First-principles data

We ran PBEsol on AuIn$_3$P$_2$Te$_2$ [P$\bar{4}$m2] and found that its theoretical bandgap is 0.0 eV.
When Hf2Zr2C [P4/mmm] is calculated with SevenNet-0 (machine-learned potential), the V/N is 19 Å^3/atom.
When KMg$_4$Sb$_3$ [R$\bar{3}$m] (+3% biaxial strain parallel to (0001), zero out-of-plane strain) is calculated with HSE06, the average distance from each atom to its closest neighbor is 2.936 Å, the shortest bond length from Mg to its first coordination sphere is 2.744 Å and the maximum first-shell bond length around magnesium is 3.039 Å.
When HfO2 (phase not stated) at ambient pressure is measured, the band gap is 6.0 eV. When ferroelectric orthorhombic HfO$_2$ (at p = 2.5 GPa) is calculated with LDA, the theoretical bandgap is 4.3 eV.
We ran PBEsol on NbPtSi [Pnma] and found that its ΔE$_f$ is -0.9 eV per atom.
We ran r2SCAN on SrGeV$_2$O$_8$ [C2/m] and found that its directionally averaged hole effective mass (harmonic mean) is 1.914 m_0.
When TeSe2 [C2/m] (+1% uniaxial strain along [001]) is calculated with optB88-vdW, the E(ε) − E(0) is 0.384 meV atom⁻¹ and the σ (uniaxial, tension positive) is 0.442 GPa.
We ran r2SCAN on Mg$_2$Si$_2$GeO$_8$ [C2] and found that its avg. NN distance at the Si site (6 neighbors) is 1.792 Å.
When ordered Cd$_{0.5}$Hg$_{0.5}$S [R3m] (at p = 6 GPa) is calculated with r2SCAN, the V/N is 24 Å^3/atom.
When ordered In$_{0.6}$Al$_{0.4}$As$_{0.2}$Sb$_{0.8}$ [R3m] (under biaxial strain of +2% in the (10$\bar{1}$0) plane) is calculated with PBEsol, the lowest zone-centre optic mode frequency (negative when imaginary) is 27.67 cm^-1.
We ran PET-OMat-S (machine-learned potential) on AlB7N8 [P3m1] (+0.5% biaxial strain in the (0001) plane) and found that its E(ε) − E(0) is 0.893 meV atom⁻¹ and its average in-plane stress (tensile positive) is 4.307 GPa.
When ZnPd$_2$Cu [Fm$\bar{3}$m] (under biaxial strain of +1.6% in the (110) plane) is calculated with CHGNet 0.3.0 (machine-learned potential), the E(ε) − E(0) is 3.015 meV atom⁻¹ and the average in-plane stress (tensile positive) is 2.095 GPa.
We ran HSE06 on K$_2$LaYO$_4$ [P2/m] and found that its lattice parameter along the a axis is 6.212 Å, its b is 3.579 Å, its lattice constant c is 6.562 Å, its volumetric mass density is 4.438 g/cm^3, its average distance from each atom to its closest neighbor is 2.460 Å and its lattice angle β of the conventional cell is 108.4 deg.
When In$_5$As$_3$SO$_2$ [Pmm2] ([100] axis strained by +1.6%, remaining dimensions unchanged) is calculated with PBEsol, the E(ε) − E(0) is 1.854 meV atom⁻¹ and the σ (uniaxial, tension positive) is 1.412 GPa.
When ordered PbS$_{0.25}$Se$_{0.5}$Te$_{0.25}$ [P4/mmm] is calculated with BEEF-vdW, the V/N is 32 Å^3/atom.
We ran PBEsol on MgPb2SnS4 [P2/m] and found that its V/N is 23 Å^3/atom.
When CuGaAl [F$\bar{4}$3m] is calculated with r2SCAN, the DOS near E$_F$ (about ±0.2 eV) is 0.256 states/eV per atom, the average band velocity magnitude at E$_F$ is 12.47 10⁵ m/s, the direction-averaged Drude plasma frequency is 8.408 eV and the directionally averaged resistivity–mean free path product is 9.211 10⁻¹⁶ Ω m².
When ZrSHCl [R3m] (-1.2% [1$\bar{1}$00] uniaxial strain) is calculated with PET-OMat-S+D3(BJ) (machine-learned potential), the E(ε) − E(0) is 1.266 meV atom⁻¹ and the σ (uniaxial, tension positive) is -2.022 GPa.
We ran rev-vdW-DF2 on D022 NbPd$_3$ (remark: without LO-TO splitting) and found that its highest-frequency Γ mode without LO–TO splitting is 208 cm^-1.
Experimentally, FePt (P4/mmm) has a net moment of 1.7 μB/atom. We ran r2SCAN+SOC on fct FePt and found that its total magnetic moment per atom is 1.8 μB/atom.
We ran PBEsol on MgHf$_2$C [R$\bar{3}$m] and found that its longitudinal sound speed in the polycrystalline material is 4.113 km s⁻¹, its transverse elastic wave velocity in the polycrystal is 2.125 km s⁻¹ and its Debye temperature from elastic constants is 272.1 K.
When YMoSi [P4/nmm] is calculated with PBEsol, the ΔE$_f$ is -0.6 eV per atom.
When NiSnGe [F$\bar{4}$3m] is calculated with r2SCAN+rVV10, the ΔE$_{mix}$ vs. Fm$\bar{3}$m NiSn$_2$ and Fm$\bar{3}$m NiGe$_2$ is 34.83 meV atom⁻¹.
When NiCo$_2$Si$_3$ [P4/mmm] is calculated with r2SCAN (remark: doubtful: it includes the strain energy of another functional's geometry), the ΔE$_f$ is -0.3 eV per atom.
When Ba2Tl2O5 [Ima2] (+2.4% biaxial strain in the (001) plane) is calculated with r2SCAN (remark: without LO-TO splitting), the highest-frequency Γ mode without LO–TO splitting is 562 cm^-1.
We ran HSE06 on TiAg$_2$Al$_3$ [Pm] and found that its theoretical bandgap is 0.0 eV.
When PtAg$_5$ [P$\bar{6}$2m] is calculated with LDA+SOC, the DOS near E$_F$ (about ±0.2 eV) is 0.336 states/eV per atom.
We ran GFN1-xTB (tight binding) on InAl3P3As [Pmm2] (at 3 GPa) and found that its V/N is 22 Å^3/atom.
When ordered Mg$_{0.5}$Zn$_{0.5}$GeAs$_2$ [Pc] is calculated with HSE06, the theoretical bandgap is 1.2 eV.
We ran AM05 on Rb$_2$PdF$_2$Cl$_2$ [Pmm2] (remark: doubtful) and found that its electron effective mass is 1.59 m_0.
When BaTiNb$_2$O$_8$ [C2/m] is calculated with r2SCAN, the ΔE$_f$ is -3.1 eV per atom.
We ran PET-OMat-S (machine-learned potential) on Ti2Ir [I4/mmm] and found that its V/N is 15 Å^3/atom.